Calculated properties

SrRu2O4 (space group I41/amd, no. 141) was studied in r²SCAN, where its energy of formation equals -1.5 eV/atom.

cubic lead titanate was studied in r²SCAN, where its energy of formation equals -2.5 eV/atom. In experiments on PbTiO3 (distorted CaTiO3 type, P4mm), the formation enthalpy is -286.5 kcal/mol (298 K).

Within SCAN, rock salt barium sulfide (space group Fm-3m, no. 225) is found to have an energy of formation of -2.4 eV/atom. Experimentally, it has a formation enthalpy of -460 kJ/mol (298 K, tabulated standard enthalpy).

ZrMoO5 (space group P4/n, no. 85) was studied in r2SCAN+rVV10, where its energy of formation equals -2.7 eV/atom.

Sr3Cu2O4 (space group Pmmn) (no spin) was studied in r²SCAN, where its energy of formation equals -2.1 eV/atom.

HfRu5Cu2 (space group P-6m2, no. 187) was studied in r²SCAN, where its energy of formation equals 0.0 eV/atom.

Mo2Mn2C (space group Fd-3m, no. 227) was studied in r²SCAN, where its energy of formation equals 0.0 eV/atom.

Ag5AlS4 (space group Ama2, no. 40) was studied in r2SCAN+rVV10, where its energy of formation equals -0.4 eV/atom.

Within r²SCAN, Ca3Pd2Zn9 (space group Immm) is found to have an energy of formation of -0.4 eV/atom.

La3Zr5Ta2 (space group Pmmn) was studied in r²SCAN, where its energy of formation equals 0.1 eV/atom.

Within r²SCAN, CoAl(B3O7)(OH) (space group Pna21, no. 33) is found to have an energy of formation of -2.3 eV/atom.

Ru2Ag3As5 (space group C2/m) was studied in r2SCAN+rVV10, where its energy of formation equals -0.1 eV/atom.

Cu2RhTiO6 (space group P1) was studied in r²SCAN, where its energy of formation equals -1.5 eV/atom.

Within r²SCAN, Sr2TaP2 (space group Pnma, no. 62) is found to have an energy of formation of -1.1 eV/atom.

Within r²SCAN, Hf4Fe7Co (space group P-62m, no. 189) is found to have an energy of formation of -0.3 eV/atom.

Within r2SCAN+U, Sr4NiO5 (space group C2/m, no. 12) is found to have an energy of formation of -2.6 eV/atom.

Rh4(CO2)(CO3)4 (space group P4/nmm, no. 129) (NM calculation) was studied in r2SCAN+rVV10, where its energy of formation equals -1.1 eV/atom.

NaBaMnTaO6 (space group F-43m, no. 216) was studied in HSE, where its energy of formation equals -2.4 eV/atom.

NiIn2Sb3 (space group Amm2, no. 38) was studied in r2SCAN+rVV10, where its energy of formation equals -0.2 eV/atom.

RuTeS (space group Pnma) was studied in r2SCAN+rVV10, where its energy of formation equals -0.4 eV/atom.

Within r2SCAN+rVV10, AgGeSiTe4 (space group C2) is found to have an energy of formation of 0.0 eV/atom.

CoCrF7 (space group C2/m) was studied in r2SCAN+U+rVV10, where its energy of formation equals -2.4 eV/atom.

Within r²SCAN, NbCrGe (space group P-62m, no. 189) is found to have an energy of formation of -0.3 eV/atom.

TaRh6Sb (space group Cmmm, no. 65) was studied in r²SCAN, where its energy of formation equals -0.3 eV/atom.